Calculated properties

| compound | space group | case | method | remark | atomic volume [Å³ per atom] | measured |
|---|---|---|---|---|---|---|
| TaPt2 | Immm | - | HSE06 | - | 16 | TaPt2 (Cmcm): volume 15.90 Å³/atom (diffraction) |
| Cd2HgS3 | P63mc, no. 186 | - | PET-MAD-S 1.6 (machine-learned potential) | - | 26 | - |
| In4PSb3 | R3m, no. 160 | -4.5% (0001) biaxial strain | r²SCAN+SOC | - | 31 | - |
| MnFeAl3 | Cmcm, no. 63 | - | PBEsol | - | 12 | - |
| Mg2Pd3Si | R-3m | - | PET-MAD-S 1.6 (machine-learned potential) | - | 16 | - |
| MoBr6 | P-31m, no. 162 | under an applied pressure of 3 GPa | HSE06+D3(BJ) | - | 25 | - |
| In2GaAlP3Bi | Cm | - | PBEsol | - | 25 | - |
| Al3B2P3As2 | R3m | -0.75% biaxial strain in the (0001) plane | MACE-MPA-0 (machine-learned potential) | - | 18 | - |
| Pb2GeSiSe8 | C2/m, no. 12 | - | r2SCAN | - | 26 | - |
| SnSTe | P-3m1, no. 164 | - | LDA | - | 26 | - |
| Mg3HfZr2Ni6 | Immm | - | mBEEF | - | 15 | - |
| WMo3S8 | P-6m2 | - | vdW-DF3-opt1 | - | 18 | - |
| ScNi4Pb | Cmmm, no. 65 | - | MACE-MPA-0 (machine-learned potential) | - | 15 | - |
| Y4AlGaSi4 | C2/m, no. 12 | - | AM05 | - | 20 | - |
| CdHg2Zn2Se5 | R3m, no. 160 | +1.2% (0001) biaxial strain | r2SCAN | - | 27 | - |
| NbWRhAl | P4mm | - | PET-MAD-S 1.6 (machine-learned potential) | - | 16 | - |
| ZnCd2Se3 | Cc, no. 9 | - | PBEsol | - | 26 | - |
| VGe2I6 | C2/m | - | LDA | - | 32 | - |
| Ni2B | I4/mcm, no. 140 | +1% (001) biaxial strain | r2SCAN | - | 9 | unstrained Ni2B (I4/mcm): volume 8.82 Å³/atom (diffraction) |
| Mg2CuGaSe4 | I-42m, no. 121 | - | r2SCAN | - | 24 | - |
| wurtzite CdSe | P63mc | - | r2SCAN | - | 29 | volume 28.05 Å³/atom (diffraction) |
| BaSrYAsO6 | F-43m, no. 216 | - | LDA | - | 13 | - |
| FePTe | P21/c, no. 14 | - | r2SCAN | - | 17 | - |
| CuMoF6 | R-3, no. 148 | - | SevenNet-0 (machine-learned potential) | doubtful: it relaxed to a cell whose proportions differ from the given one's by over 8% | 15 | - |
| Li2PtO3 | C2/m, no. 12 | ε_[100] = +0.75%, uniaxial | PBEsol | - | 9 | - |
| Ag2ZnSiO4 | I-42m | - | PBEsol | - | 13 | Ag2ZnSiO4 (Pc): volume 12.98 Å³/atom (diffraction) |
| Rh3Si | P4/mmm, no. 123 | - | HSE06 | doubtful | 13 | - |
| CdAsP | I212121 | - | r2SCAN | - | 24 | - |
| AgAlSiSe4 | I-4 | - | PBEsol | - | 25 | - |
| Ru5Cu | P-62m, no. 189 | - | r²SCAN+SOC | - | 13 | - |
| Ga2AlNP2 | I-4m2 | - | MS-PBEl | doubtful: the cell isn't fully relaxed | 17 | - |
| MnAuF6 | R-3, no. 148 | - | r2SCAN | - | 13 | - |